Computed values

crystal	symmetry	system	functional	remark	result	measured
TlKRb2Br4	P2/m, no. 10	-	r²SCAN+SOC	-	volume 39.0 Å^3/atom	-
SiSbSe3	R-3	-	MACE-MPA-0+D3(BJ) (machine-learned potential)	-	C44 5.87 GPa; maximum phonon frequency at Γ (simulation cell) 488.6 cm-1; Poisson's ratio (Voigt–Reuss–Hill average) 0.292	-
HfTiZr4N6	P3m1, no. 156	-	SevenNet-0 (machine-learned potential)	without LO-TO splitting	highest-frequency Γ mode without LO–TO splitting 538 cm-1	-
Cr4La2SiGe3C2	I4mm, no. 107	-	PBEsol	-	ΔHf -0.45 eV atom⁻¹	-
distrontium germanide (Sr2Ge)	Fm-3m, no. 225	-	LDA	-	B0 32 GPa	-
molybdenum (Mo)	Im-3m, no. 229	(110)-plane biaxial strain: -0.8%	r2SCAN	-	density 10.29 g/cm3; mean NN distance 2.707 Å; minimum first-shell coordination distance d_min of Mo 2.707 Å; longest center-to-vertex distance in the Mo coordination polyhedron 2.734 Å; lattice strain perpendicular to the (110) planes 0.685 %	unstrained Mo (Im-3m): density 10.22 g/cm³ (at STP)
Zn3BeSTe3	R3m, no. 160	-	r²SCAN+SOC	-	ΔHf -0.58 eV atom⁻¹	-
TiAg2MgSe4	I-4, no. 82	+1.5% [110]/[001] shear strain	r2SCAN	-	theoretical minimum vertical band gap 1.691 eV	-
AlB2N3	I-4m2	at 1.5 GPa	PBEsol	-	volume 7.2 Å^3/atom	-
ordered Sn0.25Ge0.75	R3m, no. 160	(0001)-plane biaxial strain: +1%	vdW-DF3-opt2	-	near-Fermi-level density of states (DOS, window half-width ≈ 0.2 eV) 0.084 states/eV per atom	-
Nb6GePt	Pm-3	-	PET-OMat-S (machine-learned potential)	-	ΔHf -0.34 eV atom⁻¹	-
WRuCoCu	Pmmm	-	r2SCAN	-	volume 12.7 Å^3/atom	-
Cs2AcLaSe4	P2/m	-	r2SCAN	doubtful	conduction-band effective mass 0.56 m0	-
ZnMgLi2H6	R3, no. 146	-	vdW-DF2	-	conduction-band effective mass 0.41 m0	-
Zr4CN3	R-3m, no. 166	at 9 GPa	HSE06	-	volume 11.8 Å^3/atom	-
ZnHg2SnS4	I-42m, no. 121	-	r2SCAN	-	minimum optical phonon frequency ω_min at the Γ point (imaginary modes negative) 19.73 cm-1	-
AuSc2Mg	Fm-3m, no. 225	-	PET-OMAD-S (machine-learned potential)	-	arithmetic mean of the Voigt and Reuss shear moduli 35.76 GPa; isotropic Young's modulus in the Voigt–Reuss–Hill (VRH) scheme 93.30 GPa; C11 104.3 GPa; C12 67.07 GPa; C44 55.29 GPa; Poisson's ratio (Voigt–Reuss–Hill average) 0.304	-
ordered MgS0.6Se0.4	Cm, no. 8	(001)-plane biaxial strain: -2.4%	LDA	-	volume 22.8 Å^3/atom	-
ordered AlAs0.75Sb0.25	R3m, no. 160	-	MS-B86bl	-	ΔHf -0.42 eV atom⁻¹	-
Al4PtIr	C2/m, no. 12	-	MACE-MPA-0 (machine-learned potential)	-	volume 14.6 Å^3/atom	-
RhCs2ClBr5	I4mm, no. 107	-	OFR2	-	magnetic moment per atom 0.11 μB per atom	-
calcium zirconium trioxide (CaZrO3)	R-3c, no. 167	-	MACE-MPA-0+D3(BJ) (machine-learned potential)	without LO-TO splitting	highest-frequency Γ mode without LO–TO splitting 762 cm-1	-
Zn7Zr	Fm-3m, no. 225	-	PBEsol	-	Poisson's ratio (Voigt–Reuss–Hill average) 0.381	-
GaAl3S4Se2	Cm, no. 8	keeping the Al3InS4Se2 lattice	HSE06	without LO-TO splitting	highest-frequency Γ mode without LO–TO splitting 484 cm-1	-
RhPt3	Pm-3m, no. 221	-	vdW-DF-C09	-	volume 14.8 Å^3/atom	-
SnPdSb	F-43m, no. 216	-	HSE06	-	theoretical electronic band gap 0.00 eV	-
mercury monobromide (HgBr)	I4/mmm, no. 139	-	r²SCAN+D3(BJ)	-	theoretical minimum vertical band gap 2.869 eV	-
Zn3Mg2S3Te2	R3m, no. 160	-1% axial strain in the [1-100] direction	PBEsol	-	volume 23.9 Å^3/atom	-
ClF	P21/c	at 3 GPa	HSE06+D3	-	theoretical minimum vertical band gap 3.969 eV	-
ordered Mg0.25Zn0.75S	Amm2, no. 38	-	DD-r²SCANH	-	theoretical electronic band gap 4.21 eV	Mg0.25Zn0.75S (alloy, P63mc): band gap 3.95 eV (film, 300 K, optical transmission)
NbTaRb2O6	R3m, no. 160	-	PET-OMAD-S (machine-learned potential)	without LO-TO splitting	highest-frequency Γ mode without LO–TO splitting 851 cm-1	-
ordered GaP0.4As0.6	C2, no. 5	-	SOGGA	-	hole conductivity effective mass (directional harmonic mean) 0.143 m0	-